Simulation summary

Within r2SCAN+D3(BJ)-ATM, tetragonal ZnLiKTe2 (space group No. 119) is found to have a static dielectric constant of 11.0.

orthorhombic PtGeSi (space group No. 44) was studied in r²SCAN, where its electronic DOS in a window of about ±0.2 eV centered on the Fermi energy equals 0.392 states/eV per atom and its mean Fermi velocity ⟨vF⟩ equals 8.968 10⁵ m/s.

As measured, SeOF2 (Pca21) at ambient pressure has a volume of 16.44 Å³/atom (diffraction). SeOF2 (space group P1) (at 2 GPa) was studied in rVV10, where its cell volume per atom equals 14.9 Å3/atom.

As measured, unstrained NiSi2 (Fm-3m) has a volume of 13.17 Å³/atom (diffraction). Within GFN1-xTB (tight binding), CaF2-type nickel disilicide (+2.25% biaxial strain in the (110) plane) is found to have a cell volume per atom of 15.2 Å3/atom.

Within LDA, trigonal Sn3Zr2S10 (space group No. 164) is found to have a me* of 0.60 m0.

Within r²SCAN, monoclinic ordered Ba1.5Sr0.5GeSe4 (space group No. 6) is found to have a cell volume per atom of 31.0 Å3/atom.

Within r²SCAN, Y2CoPdC (space group P4/mmm) is found to have a ρ(300 K) of 12.5 μΩ cm.

Within GGA-PBEsol, orthorhombic calcium thiogallate (space group No. 66) is found to have a mean high-frequency relative permittivity of 6.018 and a zero-frequency electronic refractive index (directional average) of 2.453.

Within WC, tetragonal ZnAu2Ni (space group No. 119) is found to have an electronic DOS in a window of about ±0.2 eV centered on the Fermi energy of 0.375 states/eV per atom and a mean Fermi velocity ⟨vF⟩ of 7.128 10⁵ m/s.

tetragonal AuLa2LiO2Se2 (space group No. 115) (+2.4% biaxial strain in the (001) plane) was studied in r²SCAN, where its frequency of the lowest Γ-point optical mode (negative values denote imaginary frequencies) equals 14.48 cm^-1, its mean high-frequency relative permittivity equals 6.893 and its zero-frequency electronic refractive index (directional average) equals 2.625.

Within r²SCAN, Ca3MgSe4 (space group Imm2) is found to have a formation energy from the elements of -1.96 eV per atom.

triclinic CdHBr (space group No. 1) was studied in GGA-PBEsol, where its length of lattice vector a equals 3.957 angstrom, its lattice constant b equals 3.958 angstrom, its calculated density equals 3.964 g/cm^3, its average nearest-neighbor distance equals 2.052 angstrom and its average bond length from Cd to its 4 closest atoms equals 2.728 angstrom.

Within B3LYP+SOC, trigonal ordered GaTe0.125Se0.875 (space group No. 156) (+0.75% uniaxial strain along [11-20]) is found to have a calculated lowest direct bandgap of 1.385 eV.

Sn3Si7 (space group I-4m2) (+3% uniaxial strain along [110]) was studied in GFN1-xTB (tight binding), where its cell volume per atom equals 25.2 Å3/atom.

Ti2Ru2C3 (space group C2/m) was studied in r²SCAN, where its frequency of the lowest Γ-point optical mode (negative values denote imaginary frequencies) equals 169.7 cm^-1.

Within MS0, hexagonal Al3In2CuY3 (space group No. 189) is found to have an electronic DOS in a window of about ±0.2 eV centered on the Fermi energy of 0.446 states/eV per atom.

tetragonal ordered Mg0.5Cd0.5Se (space group No. 115) (on the lattice of MgCdS2) was studied in r²SCAN (remark: without LO-TO splitting), where its highest-frequency Γ mode without LO–TO splitting equals 360 cm^-1.

monoclinic Zn10PtPd (space group No. 12) was studied in BEEF-vdW, where its calculated band gap Eg equals 0.00 eV.

tetragonal SnRh2Y (space group No. 139) (+3% shear strain between [110] and [001]) was studied in PET-OMAD-S (machine-learned potential), where its E(ε) − E(0) equals 3.420 meV atom⁻¹ and its shearing stress (τ) equals 2.059 GPa.

Within AM05, tetragonal PtCaSr2Ba (space group No. 123) is found to have a cell volume per atom of 41.6 Å3/atom.

FeZn2 (space group Cmcm) was studied in SevenNet-0 (machine-learned potential) (remark: doubtful: it relaxed to a cell whose proportions differ from the given one's by over 8%), where its cell volume per atom equals 13.6 Å3/atom.

Ti2TaNbC4 (space group Pmm2) was studied in LDA, where its cell volume per atom equals 10.3 Å3/atom.

In experiments on GaN (hexagonal), the band gap is 3.4 eV (298 K, direct, approximate). orthorhombic gallium nitride (space group No. 36) was studied in BLYP, where its calculated band gap Eg equals 2.02 eV.

Within PET-OMAD-S (machine-learned potential), hexagonal PdBaP (space group No. 194) (remark: without LO-TO splitting) is found to have a highest-frequency Γ mode without LO–TO splitting of 300 cm^-1.

Within GGA-PBEsol, orthorhombic GaZnMn2Ge2 (space group No. 63) is found to have a formation energy from the elements of -0.12 eV per atom.

Hg2ZnSeTe2 (space group Imm2) (at 1.5 GPa) was studied in Stillinger-Weber (force field), where its cell volume per atom equals 29.0 Å3/atom.

rhombohedral ordered Si0.3Ge0.7 (space group No. 160) (-1% biaxial strain in the (0001) plane) was studied in Tersoff (force field), where its cell volume per atom equals 21.5 Å3/atom.

Within r²SCAN, tetragonal LiCa2SrBa (space group No. 123) (on the lattice of BaSrCa2Cu) is found to have a ρλ along the c-axis of 20.91 10⁻¹⁶ Ω m².

monoclinic Tl2CaBr4 (space group No. 12) was studied in r²SCAN, where its formation energy from the elements equals -1.66 eV per atom.

Within GGA-PBEsol, rhombohedral ordered Ge0.125Si0.875 (space group No. 146) (remark: without LO-TO splitting) is found to have a highest-frequency Γ mode without LO–TO splitting of 450 cm^-1.

Within HSE06, tetragonal Al2Sr3Se6 (space group No. 139) is found to have a calculated band gap Eg of 0.00 eV.

Within GGA-PBEsol, tetragonal Tl3H2F (space group No. 139) is found to have a formation energy from the elements of -0.24 eV per atom.